Within r²SCAN+U, LiCrAs$_2$O$_7$ in C2 is found to have a volume of 11.4 Å³ per atom.
Within r²SCAN+rVV10, TlScSe$_4$ in P4/nbm is found to have a volume of 24.7 Å³ per atom.
RbKTcBr6 in P-31c was studied in r²SCAN+rVV10, where its volume equals 36.2 Å³ per atom.
Na$_3$Mg$_2$F$_7$ in I4/mmm was studied in DFT (r2SCAN), where its volume equals 12.1 Å³ per atom.
PbCu2MnCl8 in P-1 was studied in r²SCAN+U+rVV10, where its volume equals 23.9 Å³ per atom.
Within r²SCAN+rVV10, KMgAsSe$_3$ in P2$_1$/m is found to have a volume of 27.6 Å³ per atom.
Within DFT (r2SCAN), Ca$_2$SnS$_4$ in Pbam is found to have a volume of 22.9 Å³ per atom.
Within r²SCAN+rVV10, C$_{10}$H$_{10}$CuN$_6$O$_6$ in P$\bar{1}$ is found to have a volume of 10.5 Å³ per atom.
Within r²SCAN+rVV10, Tl$_2$CdSnBr$_6$ in R3 is found to have a volume of 33.6 Å³ per atom.
FrK5Cl6 in C2/m was studied in r²SCAN+rVV10, where its volume equals 32.7 Å³ per atom.
Within DFT (r2SCAN), Ra$_3$Tc$_2$O$_9$ in R$\bar{3}$m is found to have a volume of 14.7 Å³ per atom.
Within DFT (r2SCAN), Ta$_3$Nb$_4$Rh in P4/mmm is found to have a volume of 17.5 Å³ per atom.
Within r²SCAN+rVV10, PCl3 in Pnma is found to have a volume of 27.6 Å³ per atom.
Within DFT (r2SCAN), Sr$_5$Ga$_2$ in C2/c is found to have a volume of 40.6 Å³ per atom.
NbV$_2$Ir in P4$_2$/mmc was studied in DFT (r2SCAN), where its volume equals 14.8 Å³ per atom.
La$_3$Pd$_8$Zn$_3$ in C2/m was studied in DFT (r2SCAN), where its volume equals 19.1 Å³ per atom.
Within r²SCAN+U+rVV10, C$_4$H$_{14}$N$_2$O$_{10}$Te$_2$V$_2$ in P$\bar{1}$ is found to have a volume of 9.7 Å³ per atom. In experiments on it, the volume is 10.01 Å³/atom (100 K, diffraction).
Mg$_3$IrIn$_3$Ge$_2$ in P$\bar{6}$2m was studied in DFT (r2SCAN), where its volume equals 20.4 Å³ per atom.
Cs$_4$Au$_2$O in C2/m was studied in DFT (r2SCAN), where its volume equals 38.2 Å³ per atom.
Sc$_3$O in P6$_3$/mcm was studied in DFT (r2SCAN), where its volume equals 18.3 Å³ per atom.
Within r²SCAN+rVV10, Na$_3$BaSr$_2$BiSb$_2$ in Amm2 is found to have a volume of 33.0 Å³ per atom.
C$_9$H$_{12}$O$_3$ in P$\bar{1}$ was studied in r²SCAN+rVV10, where its volume equals 8.3 Å³ per atom. When it is measured, the volume is 8.92 Å³/atom (173 K, diffraction).
LaZrIr2Zn in I-4m2 was studied in DFT (r2SCAN), where its volume equals 20.5 Å³ per atom.
Within DFT (r2SCAN), Ba$_6$AuZn$_2$ in C2/m is found to have a volume of 44.3 Å³ per atom.
Within DFT (r2SCAN), strontium pyrophosphate (Sr$_2$P$_2$O$_7$) in C2/m is found to have a volume of 14.7 Å³ per atom. In experiments on Sr2P2O7 (Pna21), the volume is 14.42 Å³/atom (diffraction).
Within DFT (r2SCAN), Sc$_2$AgSn$_4$ in I4/mmm is found to have a volume of 23.9 Å³ per atom.
Within DFT (r2SCAN), Nb4SnGeC2 in P-6m2 is found to have a volume of 15.1 Å³ per atom.
CaEuFeNbO$_6$ in F$\bar{4}$3m was studied in r²SCAN+U, where its volume equals 12.3 Å³ per atom.
Within DFT (r2SCAN), LaPd$_6$Cu$_6$ in Immm is found to have a volume of 14.6 Å³ per atom.
BaAuSb2 in Cmcm was studied in r²SCAN+rVV10, where its volume equals 29.8 Å³ per atom.
Within DFT (r2SCAN), Ca$_2$FeRh$_2$ in Immm is found to have a volume of 19.9 Å³ per atom.
Within r²SCAN+U, Fe$_2$CrO$_5$ in C2/c is found to have a volume of 10.1 Å³ per atom.